First-principles data

Ta3ZrW2 [P4/mmm], +2% uniaxial strain along [001] by r2SCAN → average volume per atom 18.1 Å3/atom
B3 Ca4 La1 O10 [Cm], at 7.5 gigapascals by r2SCAN → lowest Γ-point phonon frequency excluding acoustic modes (imaginary reported as negative) 33.36 cm⁻¹, mean electronic dielectric constant ε∞ 3.112, polarization-averaged long-wavelength refractive index 1.764
Ba3 O5 Si1 [P4̄3m] by M05 → theoretical E_gap 5.56 eV
As2 O8 Sr1 Zr1 [C2/m] by PBEsol → lowest Γ-point phonon frequency excluding acoustic modes (imaginary reported as negative) -40.97 cm⁻¹, mean electronic dielectric constant ε∞ 3.367, polarization-averaged long-wavelength refractive index 1.835
Al2 B1 N3 [Cmc2₁] by GW (G0W0@r2SCAN) → theoretical E_gap 6.46 eV
Ba2 O5 Rb1 Ta1 [Immm], (010)-plane biaxial strain: +1.6% by PBEsol → mean electronic dielectric constant ε∞ 4.191, polarization-averaged long-wavelength refractive index 2.047, lowest Γ-point phonon frequency excluding acoustic modes (imaginary reported as negative) 34.99 cm⁻¹
Si1 Sr1 Zn1 [P6₃/mmc] by r2SCAN → average volume per atom 23.8 Å3/atom
C1 N5 V6 [P3̄m1] by PET-OMat-S (machine-learned potential) (remark: without LO-TO splitting) → ω_max(Γ) 695 cm⁻¹
Ru2GaAl [Fm-3m] by r2SCAN → average volume per atom 13.4 Å3/atom
Hf1 Se4 Ti1 [P2/m], at 2 gigapascals by rVV10 → average volume per atom 23.0 Å3/atom
BiYO3 [R-3] by HSE06+D3(BJ) → theoretical direct band gap 3.892 eV; vs lab value: BiYO3 (defective fluorite-type cubic, Fm-3m): smallest direct gap 3.6 eV (film, spectroscopic ellipsometry and optical transmission)
C2 Ga1 Ni1 W4 [P6̄m2] by MACE-MPA-0 (machine-learned potential) → bulk modulus B 258 GPa
Ga2 Pb1 Sn1 Sr3 [Imm2] by PBEsol → D(E) averaged from about 0.2 eV below to about 0.2 eV above EF 0.315 states/eV per atom, GH 25.57 GPa, Young's modulus (Voigt–Reuss–Hill average) 62.59 GPa, Poisson's ratio from the Hill-averaged bulk and shear moduli 0.224, vL (polycrystal) 3.559 km s⁻¹, polycrystalline shear wave velocity 2.123 km s⁻¹
B7 N5 Sb2 [I4̄m2] by r2SCAN → average volume per atom 9.3 Å3/atom
Fe1 In1 Mn2 [P4/mmm] by HISS (remark: doubtful) → average volume per atom 17.3 Å3/atom
B1 Ga1 P2 [P4̄m2] by LDA (remark: doubtful: the gap is so narrow that the bands may be crossed or inverted) → theoretical E_gap 0.12 eV
Au1 Br2 Cs3 [I4/mmm], with the lattice vectors of Cs₃AuI₂ by PBEsol (remark: without LO-TO splitting) → ω_max(Γ) 64 cm⁻¹
Ag1 F8 Y2 [C2/m] by PBEsol → lowest Γ-point phonon frequency excluding acoustic modes (imaginary reported as negative) 65.49 cm⁻¹
ottemannite (Sn2S3) [Pnma] by HSE06 → longest S–neighbour distance in the first coordination sphere 2.688 Å
Al4 As3 P1 [R3m], at 2 gigapascals by r2SCAN → unit-cell edge length a 3.946 Å, length of lattice vector c 38.67 Å, ρ_calc 3.475 g/cm3, mean NN distance 2.403 Å, distance from phosphorus to the closest atom in its first coordination shell 2.355 Å, longest P–neighbour distance in the first coordination sphere 2.393 Å
Ti4Cr4C3N [I4mm] by PBEsol → bulk modulus B 259 GPa
S6 Ta1 Ti1 V1 [P3m1] by r2SCAN+D3(BJ) → D(E) averaged from about 0.2 eV below to about 0.2 eV above EF 0.370 states/eV per atom, spin polarization near the Fermi level 41.55 %, GH 30.63 GPa, Young's modulus (Voigt–Reuss–Hill average) 75.36 GPa, elastic stiffness c11 151.7 GPa, elastic stiffness c12 43.84 GPa
Rh1 Ti2 [I4/mmm], [001] axis strained by -3%, remaining dimensions unchanged by HSE06 → D(E) averaged from about 0.2 eV below to about 0.2 eV above EF 0.303 states/eV per atom, ⟨vF⟩ 5.621 10⁵ m/s, strain energy 11.78 meV/atom, applied uniaxial stress (σ > 0 for tension) -8.750 GPa
Al1 Pd1 Y4 Zn2 [R3̄m] by HSE06 (remark: doubtful: it includes the strain energy of another functional's geometry) → formation enthalpy -0.58 eV per atom
Na2 Se4 Sn1 Zr1 [P2/m] by OFR2 → formation enthalpy -1.15 eV per atom
Ag1 Sn3 [P4/mmm] by HSE06 → lowest Γ-point phonon frequency excluding acoustic modes (imaginary reported as negative) -27.63 cm⁻¹
As2 Sn2 Ti1 Zr1 [P4mm] by PBEsol → formation enthalpy -0.45 eV per atom
In6 Lu1 O2 Sc1 [Fm3̄m] by rMS-RPBEl → formation enthalpy -0.27 eV per atom
Ta2O5 [Pmmn], at 20 GPa by GLLB-SC → theoretical E_gap 4.69 eV; vs lab value: Ta2O5 (phase not stated) at ambient pressure: band gap 4.1 eV (approximate value)
Mn1 O4 Zn3 [P4̄3m] by PBEsol → average volume per atom 12.0 Å3/atom
P1 Sb1 Sc2 [P6₃/mmc] by PET-OMAD-S (machine-learned potential) → GH 41.95 GPa, Young's modulus (Voigt–Reuss–Hill average) 107.5 GPa, elastic stiffness c11 114.4 GPa, elastic stiffness c12 50.36 GPa, elastic stiffness c13 71.62 GPa, elastic stiffness c33 129.6 GPa
NiAs-type NbS [P6₃/mmc], +1% uniaxial deformation along [11̄00] by mBEEF → D(E) averaged from about 0.2 eV below to about 0.2 eV above EF 0.629 states/eV per atom, ⟨vF⟩ 5.548 10⁵ m/s, strain energy 0.595 meV/atom, applied uniaxial stress (σ > 0 for tension) 1.746 GPa